formula; space group; method; remark; result; observed
CsPt4Ge3; P4/mmm; r²SCAN+rVV10; -; magnetic moment 0.0 μB/atom; -
rhombohedral neodymium aluminum borate; -; DFT-HSE06; 4f levels left out; calculated band gap 7.1 eV; -
indium gallium sulfide (InGaS₃); Cmc2₁; r²SCAN+rVV10; -; "hole mass in the heaviest direction 2.56 mₑ; holes' distance to the next band at their edge 0.51 eV; electrons' least distance to the next band, among the states near their edge 0.52 eV; holes' least distance to the next band, among the states near their edge 0.02 eV"; -
OsBe; Pm-3m; DFT-r2SCAN; -; "density 15.29 g/cm³; cohesive energy 5.97 eV/atom; states at Fermi level 0.71 per eV per atom"; -
Pt3InAl2; P6/mmm; DFT-r2SCAN; -; "density 11.52 g/cm³; energy above competing phases 123 meV/atom; cohesive energy 5.26 eV/atom; states at Fermi level 0.26 per eV per atom"; -
samarium cobalt germanide (SmCoGe₂); Cmcm; DFT-r2SCAN; -; "density 8.16 g/cm³; energy above competing phases -16 meV/atom; states at Fermi level 0.45 per eV per atom"; -
Zr₂BN; R3̄m; PBEsol, fully quasi-harmonic; -; mean linear thermal expansion at 300 K in the full quasi-harmonic approximation by PBEsol 5.9 10⁻⁶/K; -
NaPbCl3; R-3; r²SCAN+rVV10; -; magnetic moment 0.0 μB/atom; -
strontium lead sulfide (SrPbS₂); R3̄m; DFT-r2SCAN; -; formation energy -1.6 eV/atom; -
InAsF₆; R3̄; r²SCAN+rVV10; -; "density 4.37 g/cm³; energy above competing phases 281 meV/atom; cohesive energy 3.67 eV/atom"; -
thorium oxysulfide (ThOS); P4/nmm; DFT-HSE06; -; calculated band gap 2.0 eV; optical gap 2.22 eV (at an unstated temperature, by optical absorption, on a single crystal)
CrB-type ThPt; -; DFT-PBEsol; -; resistivity at 300 K 16 μΩ cm; -